DFT results

Task: estimate the r2SCAN result for Cu2CdSiTeS3 (Pmn21).
Answer: E_f -0.49 eV per atom

Q: What does r2SCAN give for RhY6S5 (C2/m)?
A: The E_f is -2.03 eV per atom.

Task: estimate the r2SCAN+U result for Ti5Mn3Li4O16 (P1).
Answer: E_f -2.79 eV per atom

Task: estimate the r2SCAN result for HgMg3Li (Cmcm).
Answer: E_f -0.21 eV per atom

Q: What does r2SCAN give for W5Ta6Ti (Immm)?
A: The E_f is -0.08 eV per atom.

Task: estimate the r2SCAN+rVV10 result for Mo2TeSe3 (Pbcm).
Answer: E_f -0.63 eV per atom

Q: What does r2SCAN give for GaCo6Mn5 (P-3m1)?
A: The E_f is -0.15 eV per atom.

Q: What does r2SCAN give for NbTaO5 (Pnma)?
A: The E_f is -2.90 eV per atom.

Task: estimate the r2SCAN result for NaBC (P6_3/mmc).
Answer: E_f -0.12 eV per atom

Q: What does r2SCAN give for Zr3SbN (Cmcm)?
A: The E_f is -1.22 eV per atom.

Task: estimate the r2SCAN+rVV10 result for Au3Rb3P2 (R-3m).
Answer: E_f -0.55 eV per atom

Task: estimate the r2SCAN result for Fe2Y2Si2B (C2/m).
Answer: E_f -0.57 eV per atom

Task: estimate the r2SCAN result for Sr2K3SbO6 (C2/m).
Answer: E_f -2.17 eV per atom

Q: What does r2SCAN+rVV10 give for Ta3SBr7 (Cm)?
A: The E_f is -1.09 eV per atom.

Q: What does r2SCAN give for Ni3HfGe2 (C2/m)?
A: The E_f is -0.49 eV per atom.

Q: What does r2SCAN give for Ir2WMg (Fm-3m)?
A: The E_f is -0.12 eV per atom.

Task: estimate the r2SCAN+U result for Mn4PbO8 (C2/m).
Answer: E_f -1.83 eV per atom

Q: What does r2SCAN give for 1T-platinum ditelluride?
A: The E_f is -0.43 eV per atom.
In the lab, it shows a formation enthalpy of -81 kJ/mol (powder, 298.15 K, calorimetry).

Task: estimate the r2SCAN result for Pt3Y5 (P6_3/mcm).
Answer: E_f -1.05 eV per atom

Task: estimate the r2SCAN result for Sc2ZrTe4 (C2/m).
Answer: E_f -1.30 eV per atom

Task: estimate the r2SCAN result for Nb2CaO4 (Pbcm).
Answer: E_f -2.94 eV per atom

Task: estimate the r2SCAN+rVV10 result for ZnIn2SnAs4 (I-42m).
Answer: E_f -0.30 eV per atom

Q: What does r2SCAN+rVV10 give for Sc3BiTe2 (R-3m)?
A: The E_f is -1.20 eV per atom.

Q: What does r2SCAN give for Hf2ZrN (Cmmm) (no spin)?
A: The E_f is -1.04 eV per atom.

Task: estimate the r2SCAN result for Sc3Cu2Ga (P-3m1).
Answer: E_f -0.41 eV per atom

Q: What does r2SCAN+rVV10 give for SnInSb (P3m1)?
A: The E_f is -0.02 eV per atom.

Task: estimate the r2SCAN+rVV10 result for Pd2BaS4 (P2_1/m).
Answer: E_f -1.02 eV per atom

Task: estimate the r2SCAN result for AlTi8 (Cmcm).
Answer: E_f -0.11 eV per atom

Task: estimate the r2SCAN result for InTi3C2 MAX phase.
Answer: E_f -0.89 eV per atom

Task: estimate the r2SCAN+rVV10 result for KNdC2O6 (Pc).
Answer: E_f -2.34 eV per atom

Task: estimate the r2SCAN+U result for V4Ga2O11 (P-1).
Answer: E_f -2.35 eV per atom

Q: What does B3LYP give for AlNaSe2 (I4/mcm)?
A: The E_f is -1.26 eV per atom.